compound	symmetry	system	theory	remark	result	measured
CHCC* fragmentation step giving CH* + C2* on an IrAl(110) slab with an Al/Ir mixed termination	-	-	rev-vdW-DF2	this method missed its lab check	activation energy from the adsorbed reactant 0.86 eV	-
interstitial C defect in the near-interface region of a SiO2/4H-SiC(11-20) stack	-	in SiO2 (amorphous), d = 2.2 Å from interface 1, bonded neighbours 1 O + 1 Si and 1 O + 2 Si in charge states +2 and -2, respectively	hybrid DFT (HSE06)	one site in one model; includes a wider rearrangement of the stack; this method missed its lab check	Et − Ev (+1/0), 4H-SiC 0.32 eV; E_CBM − ε(+1/0) in 4H-SiC 2.81 eV; (+1/0) charge transition level above the VBM of amorphous SiO2 2.68 eV; trap depth below the conduction band of amorphous SiO2, +1/0 transition 4.79 eV	-
hydrogenated amorphous silicon nitride (SiN:H) with 20% H (modelled as Si44N62H26)	-	reaction Si-H + HF → Si-F + H2 of one molecule with one Si-H bond, at one 1.47 Å bond picked as typical, with the attacked Si bonded to H at 1.47, N at 1.72, N at 1.75 and N at 1.85 Å, and the leaving H to 1 Si	PBE0-D3(BJ) on r2SCAN+rVV10 geometries	the glass is a bond-switching model	theoretical Eg (Γ point, unreacted cell without the molecule) 5.73 eV; theoretical cell bandgap at the Γ point with the molecule adjacent, prior to reaction 5.78 eV; theoretical Γ-point band gap of the cell at the transition state 5.65 eV; theoretical Γ-point electronic gap of the cell in the reaction's final state 5.73 eV	-
a-Si2N2O	-	one N2 molecule, passing through one cell's bottleneck, a ring of 6 Si, 5 N and 1 O, centre 1.88 Å from the closest atom of the undisturbed matrix, closest approach of guest N to host O 2.18 Å	r2SCAN on r2SCAN+rVV10 geometries	not checked against measurements; a learned potential made the glass; for the intact gas, which may also react with the glass	permeation energy barrier ΔE_perm (top of the easiest pathway through the glass, with the free gas as zero) 3.53 eV; ETS − E_min for diffusion (TS: highest point of the easiest path through the glass, min: lowest-energy site) 3.57 eV	-
reaction Co(EtCp)2(g) + AlH3(N(CH3)3)(g) → CoAl(s) + 3/4 CH2CHCCH(g) + 13/2 C2H4(g) + HCN(g)	-	-	ωB97M-V with measured sublimation enthalpies and rev-vdW-DF2's formation energy of the solid	this method missed its lab check	enthalpy of reaction at 298 K 4.34 eV	-
gas-phase dissociative electron attachment e⁻ + CoCp(CO) → Co(CO)⁻ + Cp	-	-	CCSD(T)//ωB97X-D3(BJ)	not checked against measurements; some of this molecule's thresholds have a large triples correction	thermochemical onset at 0 K 3.22 eV	-
a-In–Ga–Zn–O with cation ratio In:Ga:Zn = 1:1:2	-	Ga atom (bonded to 4 O; 3.71 Å from the defect) at an O vacancy holding one H (charge -1; as H on metal; the missing O was bonded to 1 In, 1 Ga and 2 Zn; nearest metals Zn at 2.1 Å, In at 2.3 Å, Zn at 2.3 Å, Ga at 2.5 Å and Ga at 3.4 Å)	DFT (r2SCAN)	not checked against measurements; a learned potential made the glass; metals trap two of the electrons, and in HSE06 such forms are almost never as stable as charge +1; includes a lasting rearrangement of the glass; without the cell's charged background, about 0.2 eV higher per unit of positive charge; with the core hole its sign may differ	Ga 1s binding energy shift without final-state effects, relative to the Ga average in the defect-free film -0.35 eV; ΔEB(Ga 1s, initial state) with respect to the same site in the defect-free cell -0.05 eV	-
hydroxylated wurtzite ZnO(0001) surface with 5.6 OH per nm² in bridge sites	-	C atom (bonded to H and 2 C; one of 5 alike) of intact adsorbed aniline, at a coverage of 0.92/nm²	PBEsol ΔSCF on r2SCAN+rVV10 geometries	the slab has an unscreened polarization field; the slab's own field lowers the top's lines by roughly 0.2 eV against the substrate's; a bond of the surface opens	binding energy Eb of the carbon 1s level with respect to the vacuum level of the surface without adsorbates (calibrated to one measured line) 288.41 eV	-
non-crystalline HfO2 with 6.7 surface OH groups per square nanometer	-	H2 adsorbed on a full inhibitor layer of bis(dimethylamino)dimethylsilane (bound by SiMe2(NMe2)2 + H* → SiC4H12N* + C2H7N; 1.7 per nm²), in-plane cell area 1.19 nm²	transition-state theory on ωB97M-V//r2SCAN+rVV10	r2SCAN+rVV10 missed its lab check on layers' densities and losses; one patch of a glass that a learned potential made	log10 of the first-order rate constant for molecular desorption in s⁻¹ at 150 °C 12.2; log10 of the first-order rate constant for molecular desorption in s⁻¹ at 250 °C 12.2; log10 of the first-order rate constant for molecular desorption in s⁻¹ at 350 °C 12.1; log10 of the first-order rate constant for molecular desorption in s⁻¹ at 450 °C 12.1	-
NH2-functionalized (101) face of α-cristobalite SiO2 (4.9 groups/nm²)	-	band of the C-H stretch of CH3 bonded to N (mixed with the antisymmetric C-H stretch of CH3 bonded to C; the higher in wavenumber of 2 such; 2 modes per cell) at the reacting site after the step N-H* + Hf(NEtMe)4 → N-Hf(NEtMe)3* + HNEtMe, 1.6 nm² per periodic cell	DFT (PBEsol)	one of several forms of this termination; the product may have lower forms	average interatomic distance in the bonds that stretch 1.104 Å	-
gaseous GaCl2(OSiH3)	-	name: dichloro(siloxo)gallium	binary-encounter-Bethe (BEB) theory on Hartree-Fock orbitals with an ωB97M-V threshold	not checked against measurements	peak value of the total electron ionisation cross-section Q_ion 13.6 Å²; electron impact energy at maximum σ_ion 75 eV	-
a-In–Ga–Zn–O with cation ratio In:Ga:Zn = 4:2:3	-	O atom (bonded to 2 In and 2 Zn; 2.72 Å from the defect) at interstitial H (charge -1; as a hydroxyl; nearest metals Zn at 2.3 Å, Zn at 2.3 Å, Zn at 2.5 Å, In at 2.7 Å and In at 3.1 Å)	DFT (r2SCAN)	not checked against measurements; a learned potential made the glass; it may ionize in a larger cell; metals trap two of the electrons, and in HSE06 such forms are almost never as stable as charge +1; without the cell's charged background, about 0.2 eV higher per unit of positive charge; with the core hole its sign may differ	O 1s binding energy shift without final-state effects, relative to the O average in the defect-free film 0.40 eV; ΔEB(O 1s, initial state) with respect to the same site in the defect-free cell -0.10 eV	-
overall reaction RhH(PF3)4 (g) + 2 H2O2 (g) → Rh (s) + 4 POF3 (g) + 5/2 H2 (g)	-	-	rev-vdW-DF2	this method missed its lab check, putting depositions too far uphill	electronic reaction energy ΔEr -6.37 eV; free energy change of the reaction at 200 °C, 1 bar of each gas -8.72 eV; free energy change of the reaction at 300 °C, 1 bar of each gas -9.11 eV; free energy change of the reaction at 400 °C, 1 bar of each gas -9.50 eV	-
β-Si3N4	-	V_N–H_i complex, charge +1, spin 1/2, on the N site with 3 Si at a mean 1.73 Å, about Cs symmetry, nucleus: Si with 3 N at 1.71 to 1.73 Å, with the most spin	hybrid DFT (HSE06)	this charge is never the stable one; the isotropic part lacks core polarization	Si-29 contact hyperfine constant -328 MHz; b(²⁹Si) (A∥ = a + 2b) -25.9 MHz	-
tetragonal CaNi2As2	I4/mmm	-	DFT (r2SCAN)	-	unit cell dimension a 4.051 Å; unit cell dimension c 9.949 Å	a = 4.055, c = 9.921 Å (collapsed-tetragonal ThCr2Si2-type, single crystal, 300 K, single-crystal XRD)
the gas-phase ligand exchange Ga(CH3)3 + AlH(CH3)2 → GaH(CH3)2 + Al(CH3)3	-	-	ωB97X-D3(BJ)	-	bond length r(Ga–C) (reactant 1, reacting bond) 1.97 Å; Mayer bond order of the first reactant's reacting gallium–carbon bond 1.03; atomic charge of Ga in the first reactant from Hirshfeld population analysis 0.52 e; Al–H interatomic distance for the bond undergoing reaction in the second reactant 1.59 Å; second-reactant Mayer bond order for the Al–H bond that undergoes reaction 0.94; q_Hirshfeld(Al) in reactant 2 0.55 e	-
single F atom inserted into amorphous MoN	-	most favorable site in a single supercell, 2.12, 2.13 and 2.30 Å from nearby Mo atoms, zero-point energy not included	DFT (r2SCAN)	not checked against measurements; a most stable site has a host atom moved to another place, and a lower one may have been missed; a learned potential made the glass	solution energy per atom at the energetically most favourable site, relative to F2(g) -2.97 eV	-
gaseous AlH2(NH2)	-	-	PBE0-D3(BJ)	-	Al-H bond distance, center to ligand 1.582 Å; Al-N bond distance, center to ligand 1.766 Å; IAO partial charge of the central Al atom 0.87 e; Bader charge of the central Al atom 2.29 e	-
amorphous InGaZnO4 generated with a cooling rate of 3 K/ps	-	Zn atom (bonded to 4 O; 2.56 Å from the defect) at interstitial H (charge -1; as a hydroxyl; nearest metals In at 2.5 Å, Zn at 2.6 Å, In at 2.6 Å, Ga at 2.8 Å and Zn at 2.8 Å)	DFT (r2SCAN)	not checked against measurements; a learned potential made the glass; it may ionize in a larger cell; metals trap two of the electrons, and in HSE06 such forms are almost never as stable as charge +1; without the cell's charged background, about 0.2 eV higher per unit of positive charge; with the core hole its sign may differ	Zn 1s binding energy shift without final-state effects, relative to the Zn average in the defect-free film 0.35 eV; ΔEB(Zn 1s, initial state) with respect to the same site in the defect-free cell 0.47 eV	-
zincblende AlN with 16.7% Y cation substitution	-	fully relaxed Al40Y8N48 supercell, one special quasi-random structure	HSE06 on r2SCAN+rVV10 geometries	this method missed its lab check	theoretical electronic band gap (counting any defect levels) 4.03 eV	-
the reaction SiH2I2* → SiHI2* + H* on Co/Si-terminated CoSi(100)	-	-	RPBE//rev-vdW-DF2	not checked against measurements; an adsorbate has partly split	reaction energy E_rxn, non-interacting separate adsorbates -0.15 eV	-
t-Hf0.5Zr0.5O2 (100) slab in vacuum (P42/nmc, 8 cation layers)	-	orientation given for a 3.6 Å × 3.6 Å × 5.2 Å cell, alternating hafnium and zirconium planes, biaxial strain ε = -3%, bare surfaces	r2SCAN+rVV10	not checked against measurements; the film left that phase as it relaxed, and what it became depends on the search	excess stress per surface in the direction of the 5.03 Å cell edge (positive values tensile) -0.89 N/m; excess stress per surface transverse to the 5.03 Å cell edge (positive values tensile) 12.99 N/m; magnitude of the excess stress σxy per face (x along the 5.03 Å cell edge) 0.02 N/m	-
gas-phase dissociative ionization e⁻ + InMe2(NEtMe) → InMe(NEtMe) + CH3⁺ + 2 e⁻	-	-	B2GP-PLYP-D3(BJ)//ωB97X-D3(BJ)	not checked against measurements	thermochemical onset at 0 K 12.41 eV	-
gaseous MnCp(NH2)	-	name: amido(cyclopentadienyl)manganese	B2GP-PLYP-D3(BJ)//ωB97X-D3(BJ)	not checked against measurements; spin-contaminated	vertical IE 7.54 eV; adiabatic ionization energy 7.40 eV; electron affinity (adiabatic) 0.04 eV; vertical detachment energy of the anion 0.25 eV	-
bare (0001) face of cobalt	-	reaction Hf(NMe2)4 → C8H23HfN4* + H* (by C-H scission; Hf(NMe2)4 = tetrakis(dimethylamido)hafnium) at a full inhibitor layer of ethanol (bound by EtOH → C2H5O* + ½ H2; 5.4 per nm²), less one molecule per cell,, in-plane cell area 1.47 nm²	r2SCAN+rVV10	not checked against measurements; the reference layer relaxed to a lower form	transition-state energy relative to the separated reactants 0.61 eV; activation barrier from the adsorbed state 1.26 eV; adsorbed-product state energy with respect to the isolated reactants -0.18 eV	-
gas-phase reaction Hf(vinyl)(OMe)3 → HfH(OMe)3 + C2H2	-	-	PBE0-D3(BJ)	not checked against measurements	enthalpy change of the reaction at 298 K 196.0 kJ mol⁻¹; ΔrS(298 K, 1 bar) 133 J/(mol K)	-
P42/nmc-phase HfO2 whose cation sites are 12.5% Nb and whose anion sites are 6.25% N	-	fully relaxed Hf28Nb4O60N4 supercell, one special quasi-random structure	DFT (PBEsol)	not checked against measurements; the tetragonal cell is distorted, and is tetragonal only on average	one third of the trace of the optical dielectric tensor 5.59	-
4H-SiC	-	O_C–O_C complex, 4H polytype, charge +2, on the C site with 4 Si at 1.88 to 1.90 Å, atom: Si with 1 O at 1.80 Å, 2 C at 1.86 Å and 1 Si at 2.37 Å, 1.8 Å from the defect	r2SCAN ΔSCF	such values missed their lab check; the frozen core may make Si's shifts 10 to 20% too large	Si 2p BE shift referenced to the same crystallographic site in the pristine host 1.26 eV; Si 2p binding energy minus its site-averaged value in the defect-free lattice 1.24 eV; initial-state term of ΔEB(Si 2p) (defective minus perfect crystal, same site) 1.41 eV; screening contribution to the Si 2p binding-energy shift with respect to the corresponding site in the pristine crystal -0.15 eV	-
sphalerite (ZnS)	-	As_S	DFT (r2SCAN)	-	closest arsenic–zinc distance, charge state 0 2.36 Å; off-centre displacement of the As atom at charge 0 0.05 Å	-
pristine (100) surface of TiN	-	Mo(C6H6)2 adsorbed on a full inhibitor layer of bis(dimethylamino)dimethylsilane (bound by SiMe2(NMe2)2 → SiC4H12N* + C2H6N*; 1.1 per nm²), less one molecule per cell,, in-plane cell area 1.78 nm²	transition-state theory on rev-vdW-DF2//r2SCAN+rVV10	not checked against measurements; a structure isn't fully relaxed; its electronic state is in doubt; with estimated vibrations	Arrhenius Ea for molecular desorption at 250 °C 0.68 eV; log10 of the first-order rate constant for molecular desorption in s⁻¹ at 150 °C 8.3; log10 of the first-order rate constant for molecular desorption in s⁻¹ at 250 °C 9.9; log10 of the first-order rate constant for molecular desorption in s⁻¹ at 350 °C 10.9	-
P42/nmc-phase Hf0.5Zr0.5O2 whose cation sites are 6.25% Y and whose O sites are 1.56% vacant, the vacancies compensating the dopant	-	film constrained in plane to the (111) net of the polar phase, biaxially strained by +1%, own lowest-energy orientation, alloy modeled by one Hf15Zr15Y2O63 SQS	DFT (r2SCAN)	not checked against measurements; the tetragonal cell is distorted, and is tetragonal only on average	theoretical electronic band gap (counting any defect levels) 4.54 eV	-
orthorhombic Ir2Si	Pnma	r2SCAN-relaxed structure, b < a < c	r2SCAN+SOC + Boltzmann transport with a constant mean free path	the same calculation in r2SCAN missed its lab check	Hall carrier density at 295 K from the absolute value of the average Hall coefficient 8.05 ×10²² cm⁻³; Hall mobility at 295 K normalized to a 1 nm mean free path 0.398 cm²/(V s)	-